Task: estimate the GGA-PBEsol result for B6N5P (space group R3).
Answer: calculated width of the largest electronic gap close to E_F 3.445 eV and calculated electronic gap between occupied and empty levels 3.445 eV

Task: estimate the r²SCAN+D3(BJ) result for B substituting for Ge (site 1 of 3) in SnGe3Si2N8 (space group Pm) (1 in 6).
Answer: calculated width of the largest electronic gap close to E_F 2.692 eV and calculated electronic gap between occupied and empty levels 0.000 eV

Q: What does GGA-PBEsol give for a neutral missing O atom in BaTaSbO6 (space group P312, #149) (supercell size: 27 atoms) (remark: doubtful)?
A: The calculated width of the largest electronic gap close to E_F is 2.298 eV.

Task: estimate the GGA-PBEsol result for ordered MgSe0.75Te0.25 (space group Cm, #8).
Answer: calculated width of the largest electronic gap close to E_F 1.883 eV and calculated electronic gap between occupied and empty levels 1.883 eV

Q: What does PBE0@PBE give for a neutral missing Ge atom in HfGe2Si3N8 (space group C2, #5) (supercell size: 28 atoms)?
A: The calculated width of the largest electronic gap close to E_F is 2.663 eV and the calculated electronic gap between occupied and empty levels is 2.663 eV.

In experiments on Al0.75Ga0.25N (alloy, wurtzite, P63mc), the band gap is 5.25 eV (film, 300 K, deep-UV photoluminescence).
Task: estimate the HSEsol result for Pb substituting for Ga in GaAl3N4 (space group P-42m) (under -3% of biaxial strain in the (001) plane, 1 in 4).
Answer: calculated width of the largest electronic gap close to E_F 2.377 eV, calculated electronic gap between occupied and empty levels 0.662 eV, total spin moment m_s of the cell 0.981 μ_B and largest local spin magnetic moment μ_spin 0.149 μ_B

Q: What does HSE06@PBE give for ordered CdSe0.5Te0.5 (space group P3m1, #156)?
A: The calculated width of the largest electronic gap close to E_F is 0.898 eV and the calculated electronic gap between occupied and empty levels is 0.898 eV.

Q: What does GGA-PBE give for HfSn2SiO8 (space group Cmmm, #65)?
A: The calculated width of the largest electronic gap close to E_F is 2.257 eV and the calculated electronic gap between occupied and empty levels is 2.257 eV.

Q: What does r²SCAN give for a neutral missing O atom (2-fold site) in lithium metasilicate (space group Cmc21, #36) (supercell size: 36 atoms)?
A: The calculated width of the largest electronic gap close to E_F is 5.325 eV and the calculated electronic gap between occupied and empty levels is 5.325 eV.

Experiment gives In0.5Ga0.5N (alloy, wurtzite, P63mc) a band gap of 1.75 eV (film, 295 K, optical absorption).
Task: estimate the mBJ result for Pb substituting for In in GaInN2 (space group P3m1) (1 in 9).
Answer: calculated width of the largest electronic gap close to E_F 1.200 eV and calculated electronic gap between occupied and empty levels 0.000 eV

In experiments on undoped LaLuO3 (perovskite, Pnma), the optical gap is 5.6 eV.
Task: estimate the GGA-PBEsol result for Hf substituting for Lu (site 2 of 3) in LaLuO3 (space group P3m1) (11.1% Hf) (remark: doubtful: the moment doesn't fit the electron count, so bands are partly filled on this k-mesh).
Answer: calculated width of the largest electronic gap close to E_F 3.483 eV and calculated electronic gap between occupied and empty levels 0.000 eV

Task: estimate the r²SCAN result for Ta substituting for Hf (4-fold site) in Hf3TiO8 (space group Fmm2) (1 in 6).
Answer: calculated width of the largest electronic gap close to E_F 3.485 eV and calculated electronic gap between occupied and empty levels 0.000 eV